First-principles data

[r2SCAN+rVV10] PbS (P63mc): volume = 27.0 Å³ per atom; vs experimental value: PbS (Fm-3m): volume = 26.06 Å³/atom (250 K, diffraction)
[r2SCAN+rVV10] LaPtSb (P3m1): volume = 25.3 Å³ per atom